r2SCAN run on rhombohedral RhPd in R3̄m, no. 166 finished: mean atomic volume = 14 Å³/atom
r2SCAN run on orthorhombic ZrTa₂C₂ in Immm, no. 71 finished: mean atomic volume = 14 Å³/atom
HSEsol run on triclinic BiZn₂VO₆ in P1̄, no. 2 finished: mean atomic volume = 13 Å³/atom
r2SCAN run on SmMgPt in P-62m finished: mean atomic volume = 22 Å³/atom [measured: volume 21.82 Å³/atom (diffraction)]
r2SCAN run on tetragonal Zr₂SiAsTe₂ in P4̄m2, no. 115 finished: mean atomic volume = 24 Å³/atom
r²SCANh run on monoclinic Rb₁₆Li₈TlAl₇H₄₈ in C2/m, no. 12 finished: mean atomic volume = 15 Å³/atom
r2SCAN run on orthorhombic LuAcO₃ in Pnma, no. 62 finished: mean atomic volume = 15 Å³/atom
r²SCAN+rVV10 run on orthorhombic BaGa₂Te₂Se₂ in Cccm, no. 66 finished: mean atomic volume = 32 Å³/atom
r²SCAN+rVV10 run on tetragonal ordered Hg₀.₅Cd₀.₅S in I4̄2d, no. 122 finished: mean atomic volume = 25 Å³/atom
r²SCAN+rVV10 run on NaFePO4 in Pnma finished: mean atomic volume = 11 Å³/atom [measured: volume 11.12 Å³/atom (diffraction)]
HSE06 run on orthorhombic Pb₈Ti₇GeO₃₂ in Fmm2, no. 42 finished: mean atomic volume = 12 Å³/atom
r2SCAN run on CoSO4 in Cmcm finished: mean atomic volume = 11 Å³/atom [measured: CoSO4 (Pnma): volume 11.45 Å³/atom (diffraction)]
r²SCAN+rVV10 run on cubic calcium nitride (Ca₃N₂) in Ia3̄, no. 206 finished: mean atomic volume = 18 Å³/atom
r²SCAN+rVV10 run on 4Ha-niobium diselenide finished: mean atomic volume = 22 Å³/atom [measured: volume 22.24 Å³/atom (diffraction)]
r2SCAN run on GeSiO4 in I-4 finished: mean atomic volume = 15 Å³/atom
r²SCAN+rVV10 run on monoclinic Nb₂Te in C2/m, no. 12 finished: mean atomic volume = 21 Å³/atom